Simulation summary

SOGGA predicts that orthorhombic Al4Co10NiPt in Imm2, no. 44 (uniaxial [100] strain of -4.5%) has a D(E) averaged from about 0.4 eV below to about 0.4 eV above EF of 1.163 states/eV per atom, a DOS spin polarization near EF of -61.00 % and a highest spin magnetic moment among all atomic sites of 1.393 Bohr magnetons.
rev-vdW-DF2 predicts that AuHSe in P-1 has a D(E) averaged from about 0.2 eV below to about 0.2 eV above EF of 0.467 states/eV per atom, a Hill shear modulus of 6.80 GPa, a Hill Young's modulus EH of 17.63 GPa and a ν_VRH of 0.296.
HSE06+D3 gives orthorhombic F5I in Cmc2_1, no. 36 (+3% (001) biaxial strain) a calculated Eg (direct) of 6.624 eV, a strain energy per atom of 0.244 meV per atom and a mean in-plane stress (negative in compression) of 0.359 GPa.
GGA-PBEsol gives tetragonal AgGdMg2 in I4/mmm, no. 139 a unit-cell edge length a of 4.933 Å, a unit-cell edge length c of 7.021 Å, a mass density of 6.099 g/cc, an average nearest-neighbor distance of 3.027 Å, a shortest bond length from Gd to its first coordination sphere of 3.027 Å and a largest Gd–ligand distance in the first coordination shell of 3.027 Å.
rVV10+SOC gives orthorhombic CoIr2W in Ama2, no. 40 a D(E) averaged from about 0.2 eV below to about 0.2 eV above EF of 0.696 states/eV per atom, a highest spin magnetic moment among all atomic sites of 0.516 Bohr magnetons and a maximum absolute m_orb over all atomic sites of 0.026 Bohr magnetons.
GGA-PBEsol predicts that tetragonal FeMgSn in P4/nmm, no. 129 (moments aligned ↑↑↓↓) has a calculated bandgap energy of 0.00 eV.
DD-RSH-CAM predicts that tetragonal AgBa2F2LiTe2 in P-4m2, no. 115 has an E_onset (α = 10 μm⁻¹) of 4.063 eV, a reflectance at 589 nm of 15.59 %, an index of refraction at 589 nm of 2.305, an optical extinction coefficient at a wavelength of 589 nm of 0.000, an index of refraction at 193 nm of 1.771 and an optical extinction coefficient at a wavelength of 193 nm of 2.068.
rVV10 predicts that triclinic C12H12Br4CuN2 in P-1, no. 2 (+1.6% (100) biaxial strain) (remark: doubtful: a missing or small moment may come from starting with too little spin, or none) has a calculated bandgap energy of 0.00 eV.
r²SCAN predicts that CdCuAs in I41md has a D(E) averaged from about 0.2 eV below to about 0.2 eV above EF of 0.287 states/eV per atom.
GGA-PBEsol predicts that orthorhombic MgPb2Se4Zn in Pmmm, no. 47 (in the unit cell of Pb2CdZnSe4) has a D(E) averaged from about 0.2 eV below to about 0.2 eV above EF of 0.163 states/eV per atom.
PET-OMat-S (machine-learned potential) gives monoclinic CrMoP8 in C2, no. 5 (remark: without LO-TO splitting) a highest phonon wavenumber at q = 0 (without LO–TO splitting) of 507 cm^-1.
r2SCAN-L predicts that orthorhombic MnPdPt3 in Imm2, no. 44 (remark: not the ground state; doubtful: it includes the strain energy of another functional's geometry) has a ΔHf of -0.22 eV per atom.
PET-MAD-S 1.6+D3(BJ) (machine-learned potential) gives monoclinic C6H14N2 in P2_1/c, no. 14 (+1.5% (001) biaxial strain) a volume of 7.7 A^3/atom. When unstrained C6H14N2 (P21/c) is measured, the volume is 8.56 Å³/atom (170 K, diffraction).
DFT-LDA predicts that cubic Ni2Si in Fm-3m, no. 225 (in the unit cell of Pd2Si) (remark: without LO-TO splitting) has a highest phonon wavenumber at q = 0 (without LO–TO splitting) of 273 cm^-1.
r²SCAN predicts that tetragonal AlNi6Zr in P4/mmm, no. 123 (in the unit cell of ZrCoNi6) has a D(E) averaged from about 0.2 eV below to about 0.2 eV above EF of 0.779 states/eV per atom, a Hill shear modulus of 84.93 GPa, a Hill Young's modulus EH of 223.3 GPa, a c11 of 336.1 GPa, a c12 of 97.31 GPa and a c13 of 166.8 GPa.
r²SCAN gives monoclinic Co2MoNiSi5 in Cm, no. 8 (uniaxial [001] strain of +0.5%) a unit-cell edge length a of 12.73 Å, a b of 3.796 Å, a unit-cell edge length c of 5.442 Å, a mass density of 5.767 g/cc, an average nearest-neighbor distance of 2.316 Å and a shortest bond length from Ni to its first coordination sphere of 2.307 Å.
MS-B86bl gives Sb4S3 in R-3m (-1.5% biaxial strain in the (0001) plane, other dimensions held) a calculated bandgap energy of 0.00 eV.
r²SCAN predicts that tetragonal NbPd2Pt5 in I4/mmm, no. 139 has a ΔHf of -0.43 eV per atom.
MACE-MPA-0 (machine-learned potential) gives trigonal Ag2CeN2 in P-3m1, no. 164 a volume of 15.8 A^3/atom.
PET-OMat-S (machine-learned potential) predicts that tetragonal AlMg8 in I4/mmm, no. 139 has a ΔHf of 0.01 eV per atom.
GGA-PBEsol gives cubic Mo4TaTi in F-43m, no. 216 a volume of 16.5 A^3/atom.
DFT-LDA predicts that a free-standing 2D crystal of NbSeTe has a calculated bandgap energy of 0.00 eV.
HSE06+BSE predicts that powellite (CaMoO4) (under 4 GPa) has a lowest direct exciton binding energy of 1.315 eV, an optical gap (lowest bright exciton) of 3.995 eV and a refractive index at λ = 589 nm from the Bethe–Salpeter equation of 2.107. Experimentally, CaMoO4 (powellite, tetragonal, I41/a) at ambient pressure has a refractive index of 1.974 (at 589 nm).
WC predicts that a free-standing 2D crystal of Cl3Ti (uniaxial strain of +4% parallel to the shortest primitive vector, no Poisson relaxation) has a calculated bandgap energy of 0.00 eV.
r2SCAN+rVV10 predicts that orthorhombic FeNb8 in Fmmm, no. 69 (under 2 GPa) has a D(E) averaged from about 0.2 eV below to about 0.2 eV above EF of 0.953 states/eV per atom.
SevenNet-0 (machine-learned potential) gives CoPdPt6Ge4 in Pm (remark: doubtful: it relaxed to a cell whose proportions differ from the given one's by over 8%) a volume of 15.6 A^3/atom.
LAK predicts that BaLu2O4 in Fd-3m has an electron band mass of 0.40 m₀.
rev-vdW-DF2 gives triclinic MoSeTe in P1, no. 1 a volume of 23.5 A^3/atom.
r²SCAN gives trigonal Mn2Mo3V4 in P-3m1, no. 164 (under 8 GPa) a unit-cell edge length a of 4.172 Å, a unit-cell edge length c of 7.743 Å, a mass density of 8.559 g/cc, an average nearest-neighbor distance of 2.528 Å and an average nearest-neighbor distance at the 14-coordinate Mn site of 2.728 Å.
PET-OMAD-S (machine-learned potential) gives La4ZrN5 in I4/m a ΔHf of -1.31 eV per atom.
r²SCAN gives tetragonal BrGaO3Pb2 in P4/nmm, no. 129 (under 9 GPa) a volume of 15.4 A^3/atom.
MACE-MPA-0 (machine-learned potential) predicts that hexagonal CrMoRu6 in P-6m2, no. 187 (uniaxial [11-20] strain of +3%) has a strain energy per atom of 15.40 meV per atom and a uniaxial stress (tension positive) of 11.25 GPa.